Simulation summary

zinc-blende GaP (F-43m)
functional: GGA-PBE
arithmetic mean of the Voigt and Reuss shear moduli: 52.08 GPa
isotropic Young's modulus in the Voigt–Reuss–Hill (VRH) scheme: 127.8 GPa
second-order elastic constant C11: 128.4 GPa
second-order elastic constant C12: 53.05 GPa
second-order elastic constant C44: 64.70 GPa
ν_H: 0.227
experimental value: shear modulus = 55.3 GPa (isotropic average of measured elastic constants), Young's modulus = 142.9 GPa (zincblende, isotropic polycrystal average), C11 = 140.5 GPa (quoted from Yogurtcu et al. 1981), C12 = 62.53 GPa (zincblende, single crystal, 300 K, n-type, 1-8e16 cm-3), C44 = 70.33 GPa (single crystal, 300 K), Poisson's ratio = 0.31 (single crystal)

cubic SrTiO3 (No. 221)
functional: HSE06
calculated E_gap: 3.28 eV
experimental value: band gap = 3.1 eV (perovskite, indirect)

Nb2RhGa (Pmmm), (110) surface, 9.3 Å film
functional: PW91
remark: doubtful: it includes the strain energy of another functional's geometry
surface energy γ: 1.62 J/m2

TiTaSi4 (No. 5), Mo at the Ti position (MoTi), substituted fraction x = 1/5
functional: r²SCAN
ΔE_sub: 1.41 eV

BaSrPI (No. 160), (11-20) facet, 9.2 Å thick layer
functional: GGA-PBEsol
electron affinity: 1.97 eV

Li7Mg (No. 187), neutral interstitial H (H_i), 48-atom cell, Mg-rich growth conditions
functional: GGA-PBEsol
defect formation energy: -0.51 eV

CuAu-ordered InGaSb2, Ru at the Ga position (RuGa), substituted fraction x = 1/8
functional: GGA-PBE
cell parameter a: 4.538 angstrom
c-axis length: 6.411 angstrom
⟨d_NN⟩ (dopant site, 4-fold coordination): 2.569 angstrom
volume change per atom: -0.739 %

KBiS2 (R-3m), (10-10) surface, 4.8 Å film
functional: r²SCAN
mean NN distance: 2.667 angstrom
extent of the slab's atomic coordinates along the surface normal: 4.441 angstrom
min. internuclear distance: 2.436 angstrom

Rb2Zr3OF12 (No. 166), neutral Rb vacancy defect (VRb) (site 3 of 3), 36 atoms per supercell
functional: GGA-PBEsol
maximum site-projected spin moment: 0.363 Bohr magnetons

PbGe (F-43m), (110) surface, 4.6 Å film
functional: GGA-PBEsol
electron affinity: 3.96 eV

MgRh, (110) thin film, thickness ≈ 11 Å, Au substituted for the outermost Rh
functional: WC
D(E) averaged from about 0.2 eV below to about 0.2 eV above E_F: 0.438 states/eV per atom

Ta2WCN2 (No. 38)
functional: GGA-PBEsol
volume per atom: 10.6 Å^3/atom

Al2InGa3Sb6 (P31m)
functional: MACE-MPA-0 (machine-learned potential)
arithmetic mean of the Voigt and Reuss shear moduli: 24.11 GPa
isotropic Young's modulus in the Voigt–Reuss–Hill (VRH) scheme: 62.11 GPa
highest zone-center phonon frequency of the computed cell: 289.4 cm⁻¹
excess enthalpy over a mechanical mixture of P3m1 InGaSb2 and P3m1 AlGaSb2: -2.930 meV/atom
ν_H: 0.288
Vickers hardness H_V from an empirical formula: 3.640 GPa

Sb2Te3 (No. 166), freestanding sheet, 2L
functional: LDA
cleavage energy: 0.33 J/m2

rhombohedral WS2, freestanding sheet, 5L
functional: PBE+D3(BJ)
mean NN distance: 2.408 angstrom
thickness between the outermost atoms: 27.37 angstrom
average layer spacing d_avg: 6.055 angstrom

Ba2PCl (No. 166), (11-20) facet, 11.4 Å thick layer
functional: MACE-MPA-0 (machine-learned potential)
surface energy γ: 0.58 J/m2